Calculated properties

Formula, Symmetry, Case, Method, Remark, V/N [A^3/atom], observed
tungstenite (WS2), "P6_3/mmc, no. 194", -, PET-OMat-S+D3(BJ) (machine-learned potential), -, 17.6, volume = 17.68 Å³/atom (diffraction)
Ta2MoIr8Ni, "P3m1, no. 156", -, PET-OMat-S (machine-learned potential), -, 15.5, -
Mg3Y3RhCuZn, P-6, -, PET-OMat-S (machine-learned potential), -, 21.8, -
BiScOS2, "P4/nmm, no. 129", -, PBEsol, -, 18.8, -
NdS3, "Cmcm, no. 63", 1 GPa, rev-vdW-DF2, -, 20.1, -
SrAgTeI, "P4/nmm, no. 129", -, PBEsol, -, 30.4, -
Nb3Cr3Ge2, "R32, no. 155", -, PBEsol, -, 14.1, -
AgCu2VSe4, "P-42m, no. 111", -, PBEsol, -, 22.9, -
Ni8AuCuSn2, "P3m1, no. 156", -, MACE-MPA-0 (machine-learned potential), -, 13.0, -
Np, "Im-3m, no. 229", -, LAK, -, 17.6, Np (Pnma): volume = 19.22 Å³/atom (diffraction)
Ti3IrPd2Ge2Si, "Amm2, no. 38", -, PBEsol, -, 14.9, -
PtAg2CuAl4, "P3m1, no. 156", -, r2SCAN-L, -, 16.1, -
HgCd2Te3, "Imm2, no. 44", -, PBEsol, -, 34.3, -
CaMgSi2P4, "I-4, no. 82", -, r2SCAN, -, 21.2, -
C22H12Se2, "P1, no. 1", -, r2SCAN+D3(BJ), doubtful: the cell isn't fully relaxed, 10.7, -
K2Ti4O9, "C2/m, no. 12", -, r2SCAN, -, 13.3, -